Calculated properties

monoclinic Cd2Si2AsP3 [#5] / PBEsol (remark: doubtful) / εs: 14.0
monoclinic potassium silanide (KSiH3) [#11] / PBEsol / εs: 7.6
tetragonal NaLiCuPS4 [#82], (001) plane strained biaxially by +0.8% / PBEsol / εs: 9.4
monoclinic Mg2Zn2STe3 [#8] / PBEsol (remark: doubtful) / εs: 9.8
cubic aluminum fluoride / r2SCAN / εs: 4.6; vs experiment: AlF3 (R-3c): static permittivity = 6
orthorhombic Cs3H2F [#71] / PBEsol / εs: 10.3
KRbMg3GeP4 [P2] / PBEsol (remark: doubtful) / εs: 14.3
rhombohedral barium hexafluoroplumbate (BaPbF6) [#166], lattice fixed to that of BaSnF6 / PBEsol / εs: 9.7
monoclinic Rb2YScS4 (rubidium yttrium scandium sulfide) [#10] / r2SCAN / εs: 12.7
triclinic SnPbCl4 (tin lead chloride) [#2] / PBEsol / εs: 25.4
monoclinic Be2Hg2SeS3 [#6] / PBEsol (remark: doubtful) / εs: 13.3
CsPbBr3 [Cmcm] / r2SCAN / εs: 19.0; vs experiment: CsPbBr3 (Pnma): static permittivity = 20.5 (MHz dielectric measurement)
MgAl2Se4 spinel / PBEsol / εs: 11.7
tetragonal strontium thioaluminate (SrAl2S4) [#97], (110) plane strained biaxially by +1.6% / r2SCAN+D3(BJ) / εs: 8.8
hexagonal CsScS2 (cesium scandium sulfide) [#194], under 6 GPa / r2SCAN / εs: 11.9
rhombohedral NaKF2 (sodium potassium fluoride) [#166] / PBEsol / εs: 6.0
ZnCd2C3N6 [C2/m] / r2SCAN / εs: 13.2
KRbAl2S4 [Pm] / LDA / εs: 7.9
monoclinic ScGaSb2S6 [#6] / PBEsol (remark: doubtful) / εs: 34.7
rhombohedral BeCd4SSe4 [#160] / r2SCAN / εs: 10.3
tetragonal RbMg4Sb3 (rubidium magnesium antimonide) [#123] / PBEsol (remark: doubtful) / εs: 16.0
LiYS2 [I41/amd] / r2SCAN / εs: 22.3
trigonal KCdYF6 (potassium cadmium yttrium fluoride) [#149] / PBEsol / εs: 6.2
monoclinic K2SiGeH6 [#6] / r2SCAN / εs: 6.8
ZnTiO3 [P-1], +2% biaxial strain in the (001) plane / PBEsol / εs: 26.6; vs experiment: unstrained ZnTiO3 (R-3): static permittivity = 19 (microwave dielectric resonator)
ZnTiF6 [Fm-3m], -3% biaxial strain in the (001) plane / PBEsol / εs: 11.3
tetragonal Ba3Hf2O7 (barium hafnium oxide) [#139], (100) plane strained biaxially by +1.5% / r2SCAN+D3(BJ)-ATM / εs: 33.4
Na2SiSeO6 [R3] / r2SCAN / εs: 7.5
monoclinic Cs4AuCuAs2 (cesium gold copper arsenide) [#12] / PBEsol (remark: doubtful) / εs: 14.1
KTlSSe [I212121] / PBEsol (remark: doubtful) / εs: 15.0
KGaGeSeS3 [P1] / r2SCAN / εs: 7.5
orthorhombic Ag3NbS2Se2 [#35] / PBEsol / εs: 6.1